Calculated properties

- Hf3SiO8 in I-42m, on the lattice of Hf3GeO8: rVV10 computed direct gap Eg,dir 4.599 eV
- tetragonal ordered Mg0.5Cd0.25Zn0.25O in P-4m2, external pressure of 8 GPa: GW (G0W0@r2SCAN) computed direct gap Eg,dir 3.440 eV
- orthorhombic H2HgNCl in Pmma, +1% uniaxial deformation along [010]: SCAN+rVV10 computed direct gap Eg,dir 2.926 eV
- rhombohedral B2AsSb in R3m, +1.6% (0001) biaxial strain: HSE computed direct gap Eg,dir 1.819 eV
- cubic IrSrKH6 in F-43m: GGA-PBEsol computed direct gap Eg,dir 3.142 eV
- monoclinic Ga4SrO7 in C2/c, uniaxial strain ∥ [010]: +1.5%, transverse dimensions constant: SCAN0 computed direct gap Eg,dir 5.260 eV
- rhombohedral SbN9 in R-3: HSE06+D3(BJ) computed direct gap Eg,dir 3.864 eV
- CuMg2GaS4 in I-4: MS2 computed direct gap Eg,dir 1.975 eV
- tetragonal B4CO4 in I-4, external pressure of 10 GPa: HLE17 computed direct gap Eg,dir 7.076 eV
- LiCaCoH6 in F-43m: GW (G0W0@HSE06) computed direct gap Eg,dir 4.509 eV
- rhombohedral ordered Cd0.5Zn0.5Se0.5Te0.5 in R3m, -0.8% (10-10) biaxial strain: HSE computed direct gap Eg,dir 1.621 eV
- rhombohedral ordered In0.25Al0.75P0.75Sb0.25 in R3m: HISS computed direct gap Eg,dir 1.756 eV, hole eff. mass (directional harmonic avg.) 0.278 mₑ
- orthorhombic B4P2AsSb in Amm2, external pressure of 5 GPa: r²SCAN computed direct gap Eg,dir 0.893 eV
- rhombohedral ordered In0.5Ga0.25Al0.25N in R3m: PBE0+SOC computed direct gap Eg,dir 2.296 eV
- monoclinic YSr2SbO6 in C2/m, keeping the Sr2ScSbO6 lattice: HSE computed direct gap Eg,dir 6.522 eV
- trigonal CaRbSbI6 in P312, +0.75% (0001) biaxial strain: HSE computed direct gap Eg,dir 3.257 eV, energy difference ΔE with respect to the unstrained lattice 0.314 meV atom⁻¹, direction-averaged in-plane stress σip (positive for tension) 0.138 GPa
- SrCaCdTeO6 in Cm: HSEsol+SOC computed direct gap Eg,dir 3.741 eV, hole eff. mass (directional harmonic avg.) 1.094 mₑ
- orthorhombic Li2GeSe3 in Imm2: TASK computed direct gap Eg,dir 1.458 eV
- rhombohedral AgKF6 in R-3m, external pressure of 6 GPa: r²SCAN computed direct gap Eg,dir 1.843 eV
- orthorhombic ordered Sc0.5Ga0.5N in Cmmm: HSE computed direct gap Eg,dir 2.232 eV
- hexagonal Mg3N2 in P6_3/mmc: WC computed direct gap Eg,dir 1.396 eV [measured: Mg3N2 (anti-bixbyite, Ia-3): band gap = 2.8 eV]
- orthorhombic GeO2 in Pna2_1: GGA-PBEsol computed direct gap Eg,dir 3.706 eV [measured: GeO2 (rutile, P42/mnm): band gap = 4.6 eV (single crystal, spectroscopic ellipsometry)]
- rhombohedral RbIBr2 in R-3m: rSCAN computed direct gap Eg,dir 2.388 eV
- tetragonal CuSrSeF in P4/nmm, uniaxial strain ∥ [110]: +2%, transverse dimensions constant: HISS computed direct gap Eg,dir 2.850 eV, energy difference ΔE with respect to the unstrained lattice 2.188 meV atom⁻¹, applied uniaxial stress (σ > 0 for tension) 1.865 GPa [measured: CuSrSeF (P4/nmm): optical gap = 2.8 eV (at an unstated temperature, by optical transmission, on a film)]
- GaScIn2N4 in Cm: HSE computed direct gap Eg,dir 2.726 eV
- monoclinic HgCN2 in P2_1/c, -2.4% uniaxial deformation along [001]: SG4 computed direct gap Eg,dir 2.152 eV
- MgF2 in Pa-3: HSE computed direct gap Eg,dir 9.438 eV [measured: MgF2 (P42/mnm): band gap = 12.4 eV (reflectance)]
- rhombohedral GaKSSe in R3m: HISS computed direct gap Eg,dir 2.617 eV
- CaPbF6 in Fm-3m, at 4 GPa: r2SCANh computed direct gap Eg,dir 5.970 eV
- rhombohedral ordered Mg0.2Cd0.2Zn0.6Se in R3m: HSE computed direct gap Eg,dir 2.035 eV
- tetragonal ordered Sc0.25In0.25Al0.5N in P-4m2, external pressure of 7.5 GPa: r²SCAN computed direct gap Eg,dir 2.698 eV
- AlIn3N4 in P-43m: HISS computed direct gap Eg,dir 2.377 eV